Computed values

V (vanadium metal) in Im-3m, +1.5% strain along the [111] axis, no transverse cell relaxation by DFT-LDA → density of electronic states g(E) within roughly 0.2 eV on either side of the Fermi level 1.833 states/eV per atom, avg. Fermi velocity vF 3.882 10⁵ m/s, polarization-averaged intraband plasma energy 8.169 eV, Drude ħω_p (ab-plane component) 8.156 eV, unscreened plasma frequency along c 8.196 eV, (ρλ)_avg over directions 3.441 10⁻¹⁶ Ω m²; vs lab value: unstrained V (Im-3m): plasma energy = 4.92 eV (from infrared Drude fit, optical), plasma energy = 5.16 eV (Drude fit by eye to infrared optical constants)
MgPt6Ag in Fm-3m by WC (remark: doubtful) → density of electronic states g(E) within roughly 0.2 eV on either side of the Fermi level 0.845 states/eV per atom
Al3ZnIn2 in P4/mmm by GGA-PBEsol (remark: doubtful) → density of electronic states g(E) within roughly 0.2 eV on either side of the Fermi level 0.420 states/eV per atom
Ag3B in P6322, on the lattice of Pd3B by SCAN → density of electronic states g(E) within roughly 0.2 eV on either side of the Fermi level 0.169 states/eV per atom
MgCd2SnO4 in R3m by r²SCAN → density of electronic states g(E) within roughly 0.2 eV on either side of the Fermi level 0.081 states/eV per atom
ZrNi2Ge in P63/mmc by DFT-LDA → density of electronic states g(E) within roughly 0.2 eV on either side of the Fermi level 0.692 states/eV per atom
SrHfCuAs2 in I-4m2 by r²SCAN → density of electronic states g(E) within roughly 0.2 eV on either side of the Fermi level 0.599 states/eV per atom
YRu2GeSi in I4mm by AM05 → density of electronic states g(E) within roughly 0.2 eV on either side of the Fermi level 0.544 states/eV per atom
SrAg2SiSe4 in I-42m by GGA-PBEsol → density of electronic states g(E) within roughly 0.2 eV on either side of the Fermi level 0.012 states/eV per atom
Ta4Cr3 in P6/mmm by GGA-PBEsol → density of electronic states g(E) within roughly 0.2 eV on either side of the Fermi level 0.778 states/eV per atom
Zr3SiSe in Cmcm by rSCAN → density of electronic states g(E) within roughly 0.2 eV on either side of the Fermi level 0.473 states/eV per atom
Ti3Sn in Pm-3m by HISS → density of electronic states g(E) within roughly 0.2 eV on either side of the Fermi level 0.811 states/eV per atom, avg. Fermi velocity vF 2.886 10⁵ m/s